crystal & symmetry & case & observed & method & computed electronic band gap [eV] \\
\hline
diamond cubic Si & Fd-3m & - & band gap = 1.11 eV (298 K) & DFT (PBEsol) & 0.47 \\
PdS$_{2}$ & - & two-dimensional (2D) nanosheet & - & r2SCAN meta-GGA & 1.36 \\
Li2TaNbO6 & R3 & - & - & GW (G₀W₀@PBE) & 5.06 \\
calomel (HgCl) & - & at the lattice parameters of HgBr & unstrained HgCl (I4/mmm): band gap = 3.5 eV & rev-vdW-DF2 & 2.46 \\
TiO$_{2}$-II & Pbcn & - & TiO2 (Pbcn): band gap = 3.18 eV (powder, nanostructure, valence-loss EELS and UV-VIS diffuse reflectance) & r2SCAN0 & 5.10 \\
W$_{2}$SSe$_{3}$ & P$\bar{3}$m1 & P$\bar{3}$m1 configuration, 20% heteroatomic pairs & - & PBE+D3(BJ) & 0.63 \\
CdSnBr$_{6}$ & R3 & - & - & PBE+D3(BJ) & 1.81 \\
W4SeS7 & R3m & +1% biaxial strain in the (0001) plane & - & HSE06@PBE & 1.36 \\